Simulation summary

With DFT (r2SCAN), we obtain for rhombohedral Ca$_3$La (R$\bar{3}$m) (treated as non-magnetic) a volume per atom of 41.5 Å³/atom. With hybrid DFT (HSE06), we obtain for monoclinic Br$_9$K$_2$Nb$_3$ (C2/m) a volume per atom of 31.6 Å³/atom. With r²SCAN+rVV10, we obtain for Sc5SbTe4 (R-3m) a volume per atom of 25.4 Å³/atom. Calculations on hexagonal CdErGa (P$\bar{6}$2m) with DFT (r2SCAN) yield a volume per atom of 21.3 Å³/atom. With r²SCAN+U, we obtain for 2H-barium nickelate (P6$_3$/mmc) a volume per atom of 13.2 Å³/atom. As measured, it has a volume of 13.20 Å³/atom (diffraction). Calculations on Ba2La2Se5 (Cmce) with r²SCAN+rVV10 yield a volume per atom of 30.2 Å³/atom. Calculations on orthorhombic InK$_2$NaSb$_2$ (Cmce) with r²SCAN+rVV10 yield a volume per atom of 33.3 Å³/atom. With DFT (r2SCAN), we obtain for monoclinic Cu$_2$MgSSe$_3$Si (Cm) a volume per atom of 21.0 Å³/atom. With optB86b-vdW, we obtain for rhombohedral Pt$_3$Se$_4$ (R$\bar{3}$m) a volume per atom of 20.1 Å³/atom. Calculations on orthorhombic Nb$_3$Rh$_7$ (Cmmm) with DFT (r2SCAN) yield a volume per atom of 14.7 Å³/atom. Calculations on monoclinic Cr$_2$Li$_3$O$_6$V (C2/m) with r²SCAN+U yield a volume per atom of 8.8 Å³/atom. With DFT (r2SCAN), we obtain for monoclinic LiO$_4$RbZn$_3$ (Cm) a volume per atom of 12.6 Å³/atom. With r²SCAN+rVV10, we obtain for tetragonal CuSb$_2$Y (P4/nmm) a volume per atom of 22.5 Å³/atom. With r²SCANh, we obtain for orthorhombic O$_{20}$Sn$_7$Ti$_3$ (Cmmm) a volume per atom of 11.5 Å³/atom. Calculations on HfTe2 (P-3m1) with vdW-DF3-opt2 yield a volume per atom of 29.6 Å³/atom. With r²SCAN+rVV10, we obtain for monoclinic Ag$_2$MgSe$_4$Si (Pc) a volume per atom of 24.8 Å³/atom.